Formula  Space group  Theory  Result  experiment
As₂IrLaPd  P4/nmm  DFT (r2SCAN)  average QTAIM charge of La 1.64 e; average QTAIM charge of Ir -0.78 e; average QTAIM charge of Pd -0.37 e; average QTAIM charge of As -0.25 e  -
Ba₆Cu₁₁F₃₄  P1̄  DFT (r2SCAN)  ratio of bulk modulus to shear modulus 2.23; longitudinal elastic wave velocity (v_l) 4.24 km s⁻¹; transverse speed of sound 2.25 km s⁻¹; average sound velocity 2.51 km s⁻¹; T_Debye 314 K; minimum lattice thermal conductivity 0.86 W/(m·K)  -
Ga₄Pd₂Y₃  C2/m  DFT (r2SCAN)  per-atom electron population of the occupied Ga(4p) states 2.3; barycentre of the filled part of the Ga 4p band referenced to the Fermi energy -2.49 eV  -
InLa₂Se₅Zn  Cmc2₁  r2SCAN+rVV10  E_f -1.56 eV per atom  -
Br₃CsHg  P3₁21  hybrid DFT (HSE06)  calculated electronic band gap 2.07 eV  Br3CsHg (trigonal noncentrosymmetric, P32): band gap = 3.0 eV (powder, UV-vis diffuse reflectance)
BaF₅In  Immm  DFT (r2SCAN)  electron effective mass along [100] 0.58 m_0; effective mass of electrons along the crystallographic c axis 0.64 m_0; m_e*[010] 0.68 m_0  -
OsSbSe  P2₁/c  r2SCAN shifted to the HSE06 gap  index of refraction for a-polarized light (589 nm) 4.61; refractive index at 589 nm normal to the ab plane 5.05; refractive index at 589 nm for light polarized along b 5.54  -
CuInRuSc  Pmmm  DFT (r2SCAN)  Re(ε) at 633 nm 3.9; imaginary part of the dielectric function at 633 nm 17  -
Ag₃Au₂Pd₄  C2/m  DFT (r2SCAN)  Re(ε) at 633 nm -6.9; imaginary part of the dielectric function at 633 nm 18  -
F₆Fr₂NaYb  Fm3̄m  DFT (r2SCAN)  mean Fr Bader volume 35.6 Å^3; mean Na Bader volume 8.8 Å^3; mean Yb Bader volume 11.9 Å^3; mean F Bader volume 16.1 Å^3  -
ClO₈P₂Pu  C2/m  DFT (r2SCAN)  volume per atom 17.6 A^3/atom  -
PPdSr  P6̄m2  DFT (r2SCAN)  abs. cross section per particle volume (small sphere in water, 400–700 nm) 28 μm²/μm³; abs. cross section per particle volume (small sphere in water, 700–1350 nm) 6.6 μm²/μm³  -
Co₃H₄O₉Si₂  P31m  r2SCAN+U+rVV10  effective mass of electrons 0.48 m_0  -
LiNiAsO4  Imma  r2SCAN+U shifted to the HSE06 gap  photon energy at which the direct absorption coefficient reaches 1 μm⁻¹ 5.18 eV; calculated optical absorption onset relative to E_g 0.58 eV; photon energy at which the direct absorption coefficient reaches 10 μm⁻¹ 5.40 eV; direct-transition absorption coefficient α(589 nm) 0.00 per μm; ideal solar cell efficiency η (thickness L = 0.5 μm, direct absorption) 0.0 %  -
Ge₃Ir₄La₂Sb  P4̄m2  DFT (r2SCAN)  Re(ε) at 633 nm 2.2; imaginary part of the dielectric function at 633 nm 15  -
NiGa2O4  Imma  r2SCAN+U  E_f -1.85 eV per atom  -